* LaCuAl2Ga (I4mm), biaxial ε∥ = -3%, (001) plane: r²SCAN+SOC mean atomic volume 19 Å³ per atom
* V2S (P4/nmm): rVV10 mean atomic volume 15 Å³ per atom
* Li2BeSi (F-43m): SCAN mean atomic volume 12 Å³ per atom
* Cd2Cu4S3Se3 (P3m1): DFT-PBEsol mean atomic volume 20 Å³ per atom
* ScCuPtSn (F-43m): DFT (r2SCAN) mean atomic volume 17 Å³ per atom
* BeZn4S3Se2 (R3m): MACE-MPA-0 (machine-learned potential) mean atomic volume 20 Å³ per atom
* TaAl2 (P6/mmm): DFT-PBEsol mean atomic volume 16 Å³ per atom
* BaCa4Cd (P4/mmm), biaxial ε∥ = -1.5%, (001) plane: HSEsol mean atomic volume 40 Å³ per atom
* SnGeSi4 (P3m1), at 2 GPa: DFT-PBEsol mean atomic volume 22 Å³ per atom
* TiTaWAg (P4mm): optB88-vdW mean atomic volume 17 Å³ per atom
* InGa2B2As5 (R3m), at 3 GPa: DFT (r2SCAN) mean atomic volume 19 Å³ per atom
* tungsten(IV) oxide (WO2) (P21/c): PET-MAD-S 1.6 (machine-learned potential) mean atomic volume 10 Å³ per atom [experiment: volume 11.09 Å³/atom (diffraction)]
* NbWRu6Si4 (I4/mmm): MS0 mean atomic volume 13 Å³ per atom
* ordered GeS0.5Te0.5 (Cm), biaxial ε∥ = -0.5%, (001) plane: DFT-PBEsol mean atomic volume 23 Å³ per atom
* CdZnSSe (Pmm2), -1.2% biaxial strain in the (001) plane: MACE-MPA-0 (machine-learned potential) mean atomic volume 25 Å³ per atom
* CuAl3 (C2/m): DFT-PBEsol mean atomic volume 15 Å³ per atom